Calculated properties

ordered W$_{0.25}$Mo$_{0.75}$Se$_{0.75}$Te$_{1.25}$ [Pm], +3% biaxial strain parallel to (001); GGA-PBE; DOS near E$_{F}$ (about ±0.4 eV) 0.363 states/eV per atom
ordered Hf$_{0.5}$Zr$_{0.5}$O$_{2}$ [P$\bar{4}$m2], -3% strain along [001], no Poisson relaxation; GGA-PBEsol; lowest Γ-point phonon frequency excluding acoustic modes (imaginary reported as negative) 123.8 cm-1; average high-frequency dielectric constant 5.435
CaGe4S5 [I4/mmm]; PET-OMat-S (machine-learned potential) (remark: without LO-TO splitting); highest-frequency Γ mode without LO–TO splitting 278 cm-1
TaWRu$_{2}$ [Pmmm], P = 20 GPa; GGA-PBEsol; DOS near E$_{F}$ (about ±0.2 eV) 0.963 states/eV per atom; ⟨v$_{F}$⟩ 4.625 10⁵ m/s
ordered W$_{0.5}$Mo$_{0.5}$Te$_{2}$, nanosheet, +1.5% in-plane biaxial strain; GGA-PBEsol; E$_{vac}$ − E$_{F}$ 4.58 eV
ZrNbMn [Imma]; SCAN; DOS near E$_{F}$ (about ±0.2 eV) 0.810 states/eV per atom; degree of spin polarisation around E$_{F}$ -9.04 %; maximum site-projected spin moment 2.267 μB
Fe$_{2}$Ti$_{4}$Ge$_{5}$ [Ibam]; GGA-PBE; formation energy -0.48 eV atom⁻¹
ZrN [P$\bar{6}$m2]; WC; bulk elastic modulus 242 GPa; vs experiment: ZrN (Fm-3m): bulk modulus 248 GPa
Fe4N [Pm-3m]; PW91; DOS near E$_{F}$ (about ±0.2 eV) 1.242 states/eV per atom; degree of spin polarisation around E$_{F}$ -36.35 %; maximum site-projected spin moment 2.852 μB; vs experiment: ordered moment 3 μB (perovskite type, for Fe, Fe(e) site)
Ag$_{2}$CuSn [Pm]; MACE-MPA-0 (machine-learned potential) (remark: without LO-TO splitting); highest-frequency Γ mode without LO–TO splitting 152 cm-1
SrPbTi$_{2}$O$_{6}$ [I$\bar{4}$2m]; SevenNet-l3i5 (machine-learned potential) (remark: without LO-TO splitting); highest-frequency Γ mode without LO–TO splitting 780 cm-1
Cd$_{5}$ZnS$_{3}$Se$_{3}$ [P3m1]; PET-OMat-S (machine-learned potential); bulk elastic modulus 50 GPa
ordered In$_{0.125}$Ga$_{0.875}$Se$_{0.875}$S$_{0.125}$ [P3m1], under +2.25% shear between [1$\bar{1}$00] and [0001]; r2SCAN+D3(BJ); CBM effective mass 0.16 m₀
SnS2 [Fd-3m], +0.5% biaxial strain in the (001) plane; GGA-PBE (remark: doubtful); ε(0) 14.1; vs experiment: unstrained SnS2 (P-3m1): static permittivity 6.2 (along c, infrared reflectivity)
CoPd$_{3}$Ge$_{2}$Si$_{2}$ [Pm]; SCAN; DOS near E$_{F}$ (about ±0.2 eV) 0.275 states/eV per atom
CoPd [Pm$\bar{3}$m]; GGA-PBE; calculated band gap E$_{g}$ 0.00 eV; vs experiment: Pd0.5Co0.5 (alloy): band gap 0 eV (metallic, no gap)
ordered Cd$_{0.8}$Mg$_{0.2}$Te [R3m]; AM05; hole eff. mass (directional harmonic avg.) 0.203 m₀
TaWSe4 [C2/m], +3% biaxial strain in the (100) plane; optB88-vdW (remark: doubtful); DOS near E$_{F}$ (about ±0.4 eV) 0.459 states/eV per atom
PdAuBi$_{8}$ [C222], [010] axis strained uniaxially by -2.25%; GGA-PBEsol; longest Bi–X distance (X = first-shell neighbor) 3.623 angstrom; strain averaged over the two transverse directions 0.762 %
TiBr$_{2}$ [Fm$\bar{3}$m]; GGA-PBEsol; bulk elastic modulus 55 GPa
InGaNSb [R3m]; PET-OMat-S (machine-learned potential) (remark: without LO-TO splitting); highest-frequency Γ mode without LO–TO splitting 505 cm-1
ordered Sn$_{0.25}$Ge$_{0.75}$S [C2/m], -2% biaxial strain parallel to (001); PBE0; calculated band gap E$_{g}$ 0.00 eV; vs experiment: Sn0.25Ge0.75S (Pnma): band gap 1.4 eV (nanostructure, diffuse reflectance)
BaHg [Pm$\bar{3}$m], -1% biaxial strain parallel to (001); GGA-PBE; DOS near E$_{F}$ (about ±0.2 eV) 0.718 states/eV per atom; ⟨v$_{F}$⟩ 6.452 10⁵ m/s; strain energy 1.310 meV/atom; average of the two in-plane principal stresses (tension taken as positive) -0.482 GPa
PtO [P42/mmc]; r²SCAN; formation energy -0.40 eV atom⁻¹; vs experiment: formation enthalpy -71.2 kJ/mol (298 K)